Calculated properties

According to MS2, BaPbTi₂O₆ (P4mm) (superlattice with 2/2 periodicity) (remark: doubtful) has a threshold energy for strong absorption (10 per micrometer) of 2.954 eV, a reflectivity R(λ = 589 nm) of 23.79 %, a refractive index n (λ = 589 nm) of 2.905, an extinction coefficient at 589 nm of 0.003, a refractive index n (λ = 193 nm) of 2.273 and an extinction coefficient at 193 nm of 1.495.

At the MACE-MPA-0 (machine-learned potential) level, VFe₂NiPt (P2/c) (superlattice with 2/2 periodicity) shows a Voigt–Reuss–Hill shear modulus of 76.31 GPa, a Young's modulus (Voigt–Reuss–Hill average) of 201.0 GPa, a polycrystalline Poisson's ratio ν (Hill average) of 0.317, a speed of sound (longitudinal, polycrystalline) of 5.104 km/s, a transverse sound velocity v_t of the polycrystalline aggregate of 2.641 km/s and a Θ_D (elastic) of 377.9 K.

At the HSE06 level, LaPd₂SbAs (P4/nmm) shows a density of states N(E) averaged over approximately E_F ± 0.4 eV of 0.273 states/eV per atom.

At the PBEsol+DMFT level, Hf₂Zr₂MnFe₃ (P4/mmm) (superlattice with 4/4 periodicity) shows a maximum PM-phase persistent d-shell moment of 0.497 Bohr magnetons, a highest instantaneous on-site magnetic moment of the d electrons of 1.904 Bohr magnetons and a QP mass enhancement of 1.455.

At the HSE06 level, Cu2Al3 (P-3m1) shows a ΔE_f of -0.17 eV per atom.

At the PBEsol+DMFT level, PdNi₃ (P6₃/mmc) shows a maximum PM-phase persistent d-shell moment of 0.471 Bohr magnetons, a highest instantaneous on-site magnetic moment of the d electrons of 1.045 Bohr magnetons and a QP mass enhancement of 2.805.

At the vdW-DF3-opt2 level, Pd₂TeSeS₂ (P2₁) (superlattice with 4/4 periodicity) (remark: doubtful: it includes the strain energy of another functional's geometry) shows a ΔE_f of -0.28 eV per atom.

At the rev-vdW-DF2 level, Al₂B₂N₃Sb (R3m) shows a volume per atom of 11.3 A^3/atom.

According to PBEsol, CoPdPt₆Ge₄ (Pm) has a volume per atom of 14.7 A^3/atom.

According to r²SCAN+D3(BJ), a sheet of BSe (two layers, turned 180°, Se over a hollow) has an electron affinity χ of 2.98 eV.

At the SevenNet-l3i5 (machine-learned potential) level, La₂SeSF₂ (P4mm) (superlattice with 1/1 periodicity) shows a volume per atom of 20.0 A^3/atom.

At the PBEsol level, Ag2ScInS4 (I-4) (1 + 1 superlattice) shows an electron band mass of 0.35 m_e.

At the r2SCAN level, TaNbB₃ (C2/m) (superlattice with 2/2 periodicity) shows a ρ_calc of 10.15 g cm⁻³, an avg. NN distance r_NN of 2.045 Å, a length of lattice vector a of 19.45 Å, a lattice constant b of 3.302 Å, a c lattice constant of 6.244 Å and a conventional unit-cell parameter β of 90.00 degrees.

At the LDA level, ordered Ta₂.₅Nb₂.₅Mn (Pmmm) (superlattice with 1/1 periodicity) (remark: doubtful: it includes the strain energy of another functional's geometry) shows a ΔE_f of 0.01 eV per atom.

According to EAM (force field), PtAuAg₂ (P3̄m1) (superlattice with 3/3 periodicity) has a bulk modulus of 160 GPa.

At the rev-vdW-DF2 level, BiSeCl (P6₃mc) shows a Voigt–Reuss–Hill shear modulus of 12.87 GPa, a Young's modulus (Voigt–Reuss–Hill average) of 32.69 GPa, a single-crystal elastic constant C11 of 56.28 GPa, a single-crystal elastic constant C12 of 21.02 GPa, a single-crystal elastic constant C13 of 13.63 GPa and a single-crystal elastic constant C33 of 24.69 GPa.

At the PET-OMat-S (machine-learned potential) level, TaVIr2 (P4/mmm) (3 + 3 superlattice) shows a ΔE_f of -0.54 eV per atom.

According to r2SCAN, MnRh (Pm-3m) has a ΔE_f of -0.44 eV per atom.

At the HSE06 level, ordered PdAl₀.₅Ga₀.₅ (P4/mmm) (superlattice with 3/3 periodicity) shows a density of states N(E) averaged over approximately E_F ± 0.4 eV of 0.279 states/eV per atom, a polycrystalline Poisson's ratio ν (Hill average) of 0.369, a speed of sound (longitudinal, polycrystalline) of 4.925 km/s, a transverse sound velocity v_t of the polycrystalline aggregate of 2.243 km/s and a Θ_D (elastic) of 309.2 K.

According to r2SCAN, MnPt₄Ni₃ (I4/mmm) (remark: doubtful: it includes the strain energy of another functional's geometry) has a ΔE_f of -0.28 eV per atom.

According to r2SCAN, LaAuIn₃ (I4mm) has a volume per atom of 25.5 A^3/atom.

As measured, ZrAl3 (I4/mmm) has a volume of 17.34 Å³/atom (diffraction). According to r2SCAN, D023 ZrAl3 (I4/mmm) has a volume per atom of 17.2 A^3/atom.

According to r2SCAN, InSn (P4/mmm) (3 + 3 superlattice) has a bulk modulus of 36 GPa.

At the PET-MAD-S 1.6 (machine-learned potential) level, W4BC (Pca21) (2 + 2 superlattice) shows a volume per atom of 12.7 A^3/atom.